DFT results

formula, symmetry, system, lab value, functional, remark, result
beta-manganese dioxide, P42/mnm, -1% biaxial strain in the (001) plane, unstrained MnO2 (P42/mnm): band gap = 0.26 eV (powder), LDA, -, calculated band gap 0.00 eV
SrSbP, P4/nmm, "+2.4% biaxial strain in the (001) plane, other dimensions held", -, LAK, -, "energy relative to the unstrained cell 11.56 meV/atom; mean in-plane stress, positive in tension 2.502 GPa"
In6P5As, C222, -1.6% biaxial strain in the (001) plane, -, PET-MAD-S 1.6 (machine-learned potential), -, volume 25.8 Å³ per atom
NiAgPt2, P4/mmm, -, -, GGA-PBEsol, -, net magnetic moment 0.26 μB per atom
In3Ga2AlP6, P3m1, -, -, PET-OMat-S (machine-learned potential), without LO-TO splitting, highest zone-center phonon frequency 426 cm⁻¹
In2GaAl2As5, Cm, -, -, SCAN, -, calculated band gap 0.93 eV
ZrVN2, Pmmn, on the lattice of ZrTiN2, -, r²SCAN, -, density of states within about 0.2 eV of the Fermi level 0.535 states/eV per atom
NbWSSe3, P3m1, -, -, PBE+D3(BJ), -, volume 19.8 Å³ per atom